Computed values

With MACE-MPA-0 (machine-learned potential), we obtain for GaAl4N5 (space group R3m) a formation energy of -1.27 eV/atom.

Calculations on NaLiLa2Ti4O12 (space group I4/mmm) with DFT-r2SCAN yield a formation energy of -3.31 eV/atom.

Calculations on In2Al5AsSb4P2 (space group Cm) with DFT-PBEsol yield a formation energy of -0.20 eV/atom.

Calculations on Zr2Ga (space group I4/mcm) with DFT (LDA) (remark: doubtful: it includes the strain energy of another functional's geometry) yield a formation energy of -0.53 eV/atom. As measured, it has a formation enthalpy of -160 kJ/mol (give or take 0.022, by direct synthesis calorimetry).

Calculations on chalcopyrite MgSiN2 (space group I-42d) with PET-MAD-S 1.6 (machine-learned potential) yield a formation energy of -1.36 eV/atom.

With DFT-PBE, we obtain for TiVSi4 (space group P2/c) a formation energy of -0.50 eV/atom.

With DFT-PBE, we obtain for CoB4 (space group Pnnm) (remark: doubtful: it includes the strain energy of another functional's geometry) a formation energy of -0.07 eV/atom.

Calculations on Cs5RbO6 (space group Imm2) with DFT-PBEsol yield a formation energy of -1.12 eV/atom.

Calculations on t-HfO2 with DFT (LDA) yield a formation energy of -3.87 eV/atom. Experiment gives HfO2 (monoclinic, P21/c) a formation enthalpy of -1144.7 kJ/mol (298 K).

Calculations on Ag4B3C (space group P-6m2) with DFT-PBEsol yield a formation energy of 0.56 eV/atom.

With DFT-r2SCAN, we obtain for Y2Bi3SbO8Br2 (space group I4mm) a formation energy of -2.20 eV/atom.

Calculations on Ga3P2N (space group Cc) with DFT-PBE yield a formation energy of -0.33 eV/atom.

Calculations on chalcopyrite AgGaTe2 with PET-OMAD-S+D3(BJ) (machine-learned potential) yield a formation energy of -0.12 eV/atom. Experimentally, it has a formation enthalpy of -119.6 kJ/mol (298 K, EMF).

With PBE+D3(BJ), we obtain for BiSb3Se2Te4 (space group Cm) a formation energy of -0.22 eV/atom.

Calculations on Al5SbPAs3 (space group Cm) with DFT-PBEsol yield a formation energy of -0.38 eV/atom.

Calculations on HfSiO4 (space group Fmmm) with DFT-PBEsol yield a formation energy of -3.06 eV/atom. When HfSiO4 (I41/amd) is measured, the formation enthalpy is -3.542 eV/atom (powder, 298 K, drop solution calorimetry).

With PET-OMAD-S+D3(BJ) (machine-learned potential), we obtain for Sc5InN6 (space group C2/m) a formation energy of -1.84 eV/atom.

With PW91, we obtain for PdAuAl4 (space group R-3m) (remark: doubtful: it includes the strain energy of another functional's geometry) a formation energy of -0.56 eV/atom.

With optB88-vdW, we obtain for Au2In2SnSb (space group Amm2) (remark: doubtful: it includes the strain energy of another functional's geometry) a formation energy of -0.04 eV/atom.

Calculations on ZrTiO4 (space group C2/m) with DFT-PBEsol yield a formation energy of -3.30 eV/atom. Measurements on ZrTiO4 (orthorhombic alpha-PbO2 type, disordered, Pbcn) find a formation enthalpy of -2015 kJ/mol, or -3.481 eV/atom (powder, 298 K, oxide-melt solution calorimetry with tabulated oxide enthalpies).

Calculations on Mg4SnGeSi2O12 (space group P1) with rSCAN (remark: doubtful: it includes the strain energy of another functional's geometry) yield a formation energy of -2.66 eV/atom.

With DFT-r2SCAN, we obtain for CaCu5-type SrCu5 (space group P6/mmm) a formation energy of -0.05 eV/atom.

Calculations on BaSi2 (space group P6/mmm) with DFT (LDA) yield a formation energy of -0.43 eV/atom. Experiment gives BaSi2 (Pnma) a formation enthalpy of -36.6 kcal/mol, or -0.529 eV/atom (298 K).

Calculations on a free-standing 2D crystal of 3R-MoTe2 (space group R3m) (1 ML) with DFT-r2SCAN (remark: doubtful: it includes the strain energy of another functional's geometry) yield a formation energy of -0.31 eV/atom.